Computed values

Within PET-OMat-S+D3(BJ) (machine-learned potential), In2Al4Se3S3 in Cm is found to have a formation energy of -0.69 eV/atom. Cd5ZnSSe5 in R3, No. 146 (biaxial ε∥ = +0.5%, (0001) plane) was studied in DFT-HSE06, where its lowest optical phonon at the zone centre (negative if imaginary) equals 40.10 cm⁻¹. Within OFR2, L12 Pd3Au is found to have a formation energy of -0.05 eV/atom. ScInCO in R-3m was studied in PBEsol on HSE06 bands with spin–orbit coupling, where its electron mobility at 300 K (mean over directions) equals 233.1 cm²/(V s), its electron mobility at 300 K (in the basal plane) equals 161.8 cm²/(V s), its electron mobility at 300 K (along c) equals 375.7 cm²/(V s), its hole mobility at 300 K (mean over directions) equals 150.2 cm²/(V s) and its hole mobility at 300 K (in the basal plane) equals 224.8 cm²/(V s). CaLaSbTe in R3m, No. 160 was studied in DFT (LDA), where its theoretical band gap equals 0.20 eV. Hg2Pb2AsP2Sb in C2 was studied in DFT-PBEsol (remark: without LO-TO splitting), where its highest zone-center phonon frequency equals 275 cm-1. Within MACE-MPA-0 (machine-learned potential), Ca2BiNbO6 in R-3 is found to have a lowest optical phonon at the zone centre (negative if imaginary) of 49.33 cm⁻¹. Experiment gives Al0.75Ga0.25N (alloy, wurtzite, P63mc) a band gap of 5.25 eV (film, 300 K, deep-UV photoluminescence). Within DD-RSH-CAM, GaAl3N4 in C2/m is found to have a theoretical band gap of 5.36 eV. BeCdZnTe2Se in C2, No. 5 was studied in DFT-PBEsol (remark: doubtful), where its mean electronic relative permittivity equals 8.203 and its long-wavelength refractive index (mean over directions) equals 2.864. Pd4Si in Cmmm was studied in r²SCAN+SOC, where its formation energy equals -0.47 eV/atom. Within DFT-r2SCAN, Au2In2S3Se in C2, No. 5 is found to have a formation energy of -0.46 eV/atom. Experimentally, unstrained Zn2GeO4 (R-3) has a highest zone-centre phonon of 802 cm⁻¹ (micro-Raman). Zn2GeO4 in Imma, No. 74 (lattice parameters set to Zn2SiO4 values) was studied in DFT-r2SCAN (remark: without LO-TO splitting), where its highest zone-center phonon frequency equals 834 cm-1.